Calculated properties

SrPaS3 (Pnma) | DFT (r2SCAN) | net magnetic moment 0.00 μB/atom
tetragonal La2Nb2O5S2 (No. 139) | DFT (r2SCAN) | states at the Fermi level per eV per atom of its element (La 5d) 0.054 | states at the Fermi level per eV per atom of its element (La 4f) 0.050 | states at the Fermi level per eV per atom of its element (Nb 4d) 0.79 | states at the Fermi level per eV per atom of its element (O 2p) 0.052 | states at the Fermi level per eV per atom of its element (S 3p) 0.012
orthorhombic Ca3La3Ge4 (No. 38) | DFT (r2SCAN) | nearest neighbours (Ge–Ge) 2.56 Å | nearest neighbours (Ca–Ge) 3.12 Å | nearest neighbours (La–Ge) 3.23 Å
2H-moly disulfide (No. 194) | r²SCAN+rVV10 | mean electron effective mass 0.68 m_e; vs experiment: MoS2 (P63/mmc): electron mass 0.85 m_e (approximate, electron-doped surface layer, density of order 1e13 cm-2, ARPES)
SrPuO2Cl (P21/m) | DFT (r2SCAN) | mean electron effective mass 5.40 m_e
orthorhombic Fe4Ni3Pt (No. 51) | hybrid DFT (HSE06) | theoretical band gap 0.00 eV
cubic NbNi4Rh (No. 216) | DFT (r2SCAN) | theoretical band gap 0.00 eV
trigonal PbMgNiF6 (No. 163) | r²SCAN+U | mean electron effective mass 9.50 m_e
monoclinic Ti4Rh3Pt2 (No. 12) | DFT (r2SCAN) | unscreened plasma energy of free electrons 2.94 eV | least unscreened plasma energy over polarisations 2.19 eV | lowest plasmon 12.70 eV | sunlight absorbed by an opaque piece 41 % | daylight through a 10 nm film 16 % | width of hyperbolic range 0.00 eV
monoclinic CaNbF7 (No. 11) | DFT (r2SCAN) | mean electron effective mass 16.00 m_e
Tl2PbCu(NO2)6 (Fmmm) | DFT (r2SCAN) | electron mass (along a) 0.84 m_e | electron mass (along b) 1.1 m_e
Ba2IrSbN (P4/mmm), 121Sb Mössbauer spectrum | r²SCAN+rVV10 | isomer shift against InSb (Sb) -0.08 mm/s | quadrupole coupling (Sb) -18.69 mm/s | field gradient Vzz (Sb) 42.6 ×10²¹ V/m² | field gradient's asymmetry (Sb) 0.00
trigonal KCaCrCl6 (No. 163) | hybrid DFT (HSE06) | theoretical band gap 4.30 eV
tetragonal Sr2Mg4InSn3 (No. 115) | DFT (r2SCAN) | mean Bader basin volume (Sr) 22.5 Å³ | mean Bader basin volume (Mg) 8.4 Å³ | mean Bader basin volume (In) 40.5 Å³ | mean Bader basin volume (Sn) 53.0 Å³
K2Mg5Sn3 (I4/mmm) | DFT (r2SCAN) | states at the Fermi level 0.29 per eV per atom
hexagonal Y3Rh2PtZn3 (No. 189) | DFT (r2SCAN) | plasma frequency 3.96 eV | rms Fermi velocity 4.42 ×10⁵ m/s | resistivity times mean free path 15.0 ×10⁻¹⁶ Ω m² | lowest plasma frequency 3.58 eV | highest plasma frequency 4.63 eV | resistivity times mean free path along best axis 10.7 ×10⁻¹⁶ Ω m²
KLuGe2O6 (C2/c) | DFT (r2SCAN) | nearest neighbours (Ge–O) 1.72 Å | nearest neighbours (Lu–O) 2.14 Å | nearest neighbours (K–O) 2.72 Å
monoclinic Eu3(BO3)2 (No. 15) | DFT (r2SCAN) | volume 13.5 Å³/atom; vs experiment: Eu3(BO3)2 (R-3c): volume 13.54 Å³/atom (diffraction)
orthorhombic Fr2Pt3S4 (No. 69) | r²SCAN+rVV10 | distance to the next valence band 0.28 eV
tetragonal ordered SrMg0.2Zn0.8 (No. 123) | DFT (r2SCAN) | electrons per atom (filled shells, Zn 3d) 10 | band centre from the Fermi level (filled shells, Zn 3d) -7.17 eV
rhombohedral Tl3PaPu3Se8 (No. 166) | r²SCAN+rVV10 shifted to the HSE06 gap | theoretical onset above band gap 0.00 eV | onset of direct absorption at 10 per μm 2.04 eV | direct absorption at 589 nm 15 per μm | efficiency of an ideal solar cell 0.5 μm thick by direct absorption 17.4 %
monoclinic ErIBr2 (No. 12) | r²SCAN+rVV10 (remark: 4f levels left out) | energy above hull 2 meV/atom | density 5.18 g/cm³ | formation energy with spin-orbit coupling -1.936 eV/atom
YMgGa4 (P-6m2) | DFT (r2SCAN) | resistivity times mean free path along worst axis 59.7 ×10⁻¹⁶ Ω m²
orthorhombic Na2Ga2SiS6 (No. 43) | hybrid DFT (HSE06) | theoretical least direct gap 4.02 eV | theoretical band gap with spin-orbit coupling 4.02 eV; vs experiment: band gap 3.93 eV (orthorhombic)
TlHgAs3S6 (P21/c) | DFT (r2SCAN) | nearest neighbours (As–S) 2.18 Å | nearest neighbours (Hg–S) 2.41 Å | nearest neighbours (Tl–S) 3.11 Å
monoclinic Tl4TiS4 (No. 14) | r²SCAN+rVV10 shifted to the HSE06 gap | onset of direct absorption at 1 per μm 3.00 eV | theoretical onset above band gap 0.06 eV | onset of direct absorption at 10 per μm 3.14 eV | direct absorption at 589 nm 0.00 per μm | efficiency of an ideal solar cell 0.5 μm thick by direct absorption 4.6 %
orthorhombic Ti5Ag (No. 65) | DFT (r2SCAN) | volume 17.4 Å³/atom
tetragonal ordered InSb0.5P0.5 (No. 115) | r²SCAN+rVV10 | elastic constant (C11) 98.5 GPa | elastic constant (C12) 25.0 GPa | elastic constant (C13) 44.0 GPa | elastic constant (C33) 80.4 GPa | elastic constant (C44) 33.6 GPa | elastic constant (C66) 17.7 GPa
La2Pd4Ge3As (P4mm) | DFT (r2SCAN) | electrons per atom (filled shells, As 4p) 3.6 | band centre from the Fermi level (filled shells, As 4p) -3.83 eV
SrNi6Ge4 (P-6m2) | DFT (r2SCAN) | permittivity at 633 nm (ε1) -3.2 | permittivity at 633 nm (ε2) 19
CaMoN2 (P63/mmc) | DFT (r2SCAN) | gap slope with pressure 7.8 meV/GPa | theoretical gap slope with log volume -1.83 eV | theoretical least direct gap slope with log volume 0.32 eV | hydrostatic bulk modulus 234 GPa
orthorhombic La6N3S4Cl (No. 62) | DFT (r2SCAN) | field gradient Vzz (Cl) 2.96 ×10²¹ V/m² | field gradient's asymmetry (Cl) 0.72 | quadrupole coupling size (Cl) 5.84 MHz | highest NQR line (Cl) 3.16 MHz